Simulation summary

Crystal & Symmetry & Case & Functional & Result & observed \\
\hline
GdYH$_{2}$O$_{2}$ & P$\bar{4}$m2, tetragonal & temperature: 300 & HSE06 & HSE06-BTE ratio of four-phonon to total scattering for heat-conducting modes at T = 300 K 3.9 %; phonon mean-free-path at a normalised accumulated thermal conductivity of 0.5 at 300 K (Peierls–Boltzmann equation, HSE06) 173.5 nm & - \\
As2Se5 & Fdd2 & - & r²SCAN+rVV10 & V/N 30.6 Å³ per atom & - \\
Co$_{7}$Ge & Fm$\bar{3}$m, cubic & - & r²SCAN & ΔE$_{f}$ 0.04 eV per atom & - \\
CuFe$_{2}$O$_{4}$H & R$\bar{3}$m, rhombohedral & - & r²SCAN+rVV10 & ρ$_{calc}$ 4.98 g cm⁻³; ΔE vs. competing phases 69 meV atom⁻¹; energy of cohesion 4.78 eV per atom & - \\
WIrGa & F-43m & - & HSE06 & calculated energy band gap 0.16 eV & - \\
ramsdellite TiO2 & Pnma & - & B3LYP & ε$_{s}$ 58.4 & TiO2 (phase not stated): static permittivity = 85 (ceramic, 298 K) \\
MgPt2Be2 & P4/mbm & - & r²SCAN & ρ$_{calc}$ 11.50 g cm⁻³; ΔE vs. competing phases -31 meV atom⁻¹; energy of cohesion 4.92 eV per atom; total DOS at the Fermi energy 0.21 per eV per atom & - \\
TiV3O & P4/nmm & compare: mixture & RPBE & GGA-RPBE atomic volume 12.33 Å³ per atom; formation energy computed using the RPBE functional -0.941 eV per atom; maximum atomic moment m$_{max}$ at the RPBE level 0.00 μ_B & - \\
Ag4Sn & I4/m & - & r²SCAN+rVV10, from the Fermi surface & mean free-carrier plasma frequency ω$_{pl}$ 6.74 eV & - \\
Sc$_{2}$HfO$_{5}$ & Cmcm, orthorhombic & - & r²SCAN & V/N 13.4 Å³ per atom & - \\
Ta$_{16}$B$_{15}$ & C2, monoclinic & - & r²SCAN & B$_{0}$ 291 GPa & - \\
germanium(IV) oxide & Pbcn, orthorhombic & - & r²SCAN & ρ$_{calc}$ 6.29 g cm⁻³; ΔE vs. competing phases 26 meV atom⁻¹; energy of cohesion 4.98 eV per atom & GeO2 (phase not stated): density = 4.25 g/cm³, cohesive energy = 340.9 kcal/mol, or 4.928 eV per atom (atomization energy per formula unit) \\
MnFe$_{2}$O$_{5}$ & Pnnm, orthorhombic & - & r²SCAN+U & max. atomic moment 3.77 μ_B; saturation magnetisation μ_0M_s 0.35 T; energy gain of the FM state over the most stable alternative spin configuration -178 meV per magnetic atom & - \\
HgGeS & P2$_{1}$/m, monoclinic & - & G0W0 with spin-orbit coupling & calculated energy band gap 0.75 eV & - \\
(100) Nb$_{3}$VO$_{8}$ surface & P$\bar{4}$m2, tetragonal & - & r²SCAN & surface energy 1.03 J/m2 & - \\
(01$\bar{1}$5) Mg$_{4}$O surface & R$\bar{3}$m, rhombohedral & - & r²SCAN & work function Φ 3.42 eV & - \\
NaGeSi2As3 & P63 & - & r²SCAN & magnetization M 0.00 μB/atom & - \\
HfW24O50 & P3 & - & r²SCAN+U & shear modulus G 136 GPa; E 345 GPa & - \\
hexagonal tungsten mononitride & P$\bar{6}$m2, hexagonal & no spin & r²SCAN & V/N 10.2 Å³ per atom & WN (P-6m2): volume = 10.23 Å³/atom (diffraction) \\
ordered HgAs$_{0.5}$P$_{1.5}$ & P2$_{1}$, monoclinic & - & r²SCAN+rVV10 & shear modulus G 29 GPa; E 74 GPa & - \\
Na$_{11}$Bi$_{5}$O$_{11}$ & Cm, monoclinic & - & r²SCAN+rVV10 & ρ$_{calc}$ 5.53 g cm⁻³; energy of cohesion 3.51 eV per atom & - \\
ThRu$_{2}$P$_{2}$ & Pnma, orthorhombic & - & r²SCAN & ρ$_{calc}$ 10.03 g cm⁻³; ΔE vs. competing phases -32 meV atom⁻¹; energy of cohesion 6.20 eV per atom & - \\
In$_{3}$SnO$_{6}$ & R$\bar{3}$, rhombohedral & - & r²SCAN & width of the transparency window above the lowest plasmon 3.11 eV; spectral width of the hyperbolic region 0.00 eV; CIELAB chroma 27; lightness L* 13; red–green coordinate a* 16; yellowness (b*) -21 & - \\
SrRh2O4 & P2/c & - & r²SCAN & ρ$_{calc}$ 6.36 g cm⁻³; ΔE vs. competing phases 16 meV atom⁻¹; energy of cohesion 5.02 eV per atom & - \\